## Ge4Si3C [P3m1], substitutional Ga impurity at the Ge site (site 3 of 4), substituted fraction x = 1/16
r2SCAN results
density of states N(E) averaged over approximately E_F ± 0.4 eV: 0.103 states/eV per atom

## BaZrO3 [I4/mcm], (100) surface, 9.0 Å film
PBE0@PBE results
ionization potential: 7.42 eV

## Ta [Im-3m]
RPBE results
mean atomic volume: 18.6 Å³ per atom
measured: volume = 18.06 Å³/atom (diffraction)

## PdSeS [Pca21], (010) surface, 5.7 Å film
r2SCAN results
remark: doubtful: it includes the strain energy of another functional's geometry
surface energy: 0.40 J m⁻²